Comparing methods with experiment: volume

SrNiSn3 (I4mm)
- calculated, DFT (PBE): 25.23 Å³/atom
- calculated, DFT (PBEsol): 23.95 Å³/atom
- calculated, hybrid DFT (HSE06): 24.41 Å³/atom
- measured: 24.44 Å³/atom (diffraction)

C12H10CoKN10 (C2/c)
- calculated, r²SCAN+rVV10: 11.66 Å³/atom
- measured: 12.08 Å³/atom (93 K, diffraction)

perrierite-type Sr4Ti5Si4O22 (C2/m)
- calculated, r²SCAN+U: 12.18 Å³/atom
- calculated, r²SCANh: 12.07 Å³/atom
- calculated, DFT (r2SCAN): 12.16 Å³/atom
- measured: 12.09 Å³/atom (diffraction)

C20H16N2O8 (P-1)
- calculated, r²SCAN+rVV10: 9.37 Å³/atom
- measured: 10.12 Å³/atom (295 K, diffraction)